DFT results

Crystal; Symmetry; System; Theory; Result; measured
CrVO4-type VPO4; -; at 600 K; r²SCAN+U; "median MFP of heat-carrying phonons 18 nm; median speed of heat-carrying phonons 4.0 km/s; median lifetime of heat-carrying phonons 4.3 ps"; -
L12 Mn3Ge; -; -; DFT (r2SCAN); calculated bandgap energy 0.00 eV; Mn3Ge (phase not stated): band gap = 0 eV (a metal, no gap)
La2Cl5; P21/m; at 300 K; r²SCAN+rVV10; "phonon frequency below which 50% of the heat is carried for a grain size of 100 nm 51 cm^-1; phonon frequency below which 90% of the heat is carried for a grain size of 100 nm 104 cm^-1"; -
LaInO3; P63cm, no. 185; at 600 K; DFT (r2SCAN); "lattice component of thermal conductivity (κ_l) 5.6 W/(m K); k_L (no isotope scattering) 5.6 W/(m K); phonon thermal conductivity for a grain size of 100 nm 3.3 W/(m K); lattice thermal diffusivity (D_lat) 2.2 mm²/s; C_V per unit volume 2.51 MJ/(m³ K); anharmonic phonon line width in % of frequency (heat-capacity-weighted average) 5.6"; -
MgZrNi2Sb2; I-42d, no. 122; -; DFT (r2SCAN); "ε_inf 18.6; ε_ionic 4.94; index of refraction (n) 4.32; linear birefringence 0.065; electronic zero-frequency reflectivity R(0) 0.389; electronic dipole polarizability 22.9 Å³ per formula unit"; -
InS; P63/mmc; -; r²SCAN+rVV10; V/N 26.3 Å³ per atom; InS (Pnnm): volume = 23.29 Å³/atom (diffraction)
ZnTeO4; C2/c, no. 15; at 600 K; DFT (r2SCAN); "κ_ph ∥ a 3.4 W/(m K); κ_L,b 2.2 W/(m K); κ_L along c 4.2 W/(m K)"; -
BaYAgSe2S; Cmcm, no. 63; -; r²SCAN+rVV10; constant-volume specific heat capacity at 298 K 0.274 J g⁻¹ K⁻¹; -